## In2AlP3 in C222, neutral P-on-In antisite (site 2 of 3), 48-atom cell
MS1 results
computed maximum gap around the Fermi energy: 1.198 eV
computed energy gap between occupied and unoccupied states: 0.514 eV

## SnCdCu2Se3Te in Cm, Ni replacing Cu, 25% Ni-doped
r2SCAN+rVV10 results
computed maximum gap around the Fermi energy: 0.317 eV
computed energy gap between occupied and unoccupied states: 0.000 eV

## Mg3N2 in Ia-3, Co replacing Mg, substituted fraction x = 1/24
DD-r2SCANH results
computed maximum gap around the Fermi energy: 3.157 eV
computed energy gap between occupied and unoccupied states: 3.157 eV
net spin magnetic moment per cell: 3 Bohr magnetons
maximum spin magnetic moment on a single atom: 2.603 Bohr magnetons
experiment: undoped Mg3N2 (Ia-3): band gap = 2.8 eV

## Zn3K2O4 in C2/c, neutral interstitial H atom, 36-atom host supercell
r2SCAN+rVV10 results
computed maximum gap around the Fermi energy: 1.881 eV
computed energy gap between occupied and unoccupied states: 0.000 eV

## stibnite Sb2S3 in Pnma, Au replacing Sb (5-fold site), substituted fraction x = 1/16
r2SCAN+rVV10 results
computed maximum gap around the Fermi energy: 0.565 eV
computed energy gap between occupied and unoccupied states: 0.565 eV
experiment: undoped Sb2S3 (Pnma): band gap = 1.7 eV (0 K)

## CoAgF4 in P2/m, Rh replacing Co, substituted fraction x = 1/4
DFT (PBEsol) results
remark: doubtful
computed maximum gap around the Fermi energy: 0.867 eV

## Cd3K3OCl8 in P1, near configuration
DD-r2SCANH results
remark: doubtful
computed maximum gap around the Fermi energy: 3.797 eV

## PdK2Se2 in C2/m
r2SCAN+D3(BJ)-ATM results
computed maximum gap around the Fermi energy: 1.049 eV
computed energy gap between occupied and unoccupied states: 1.049 eV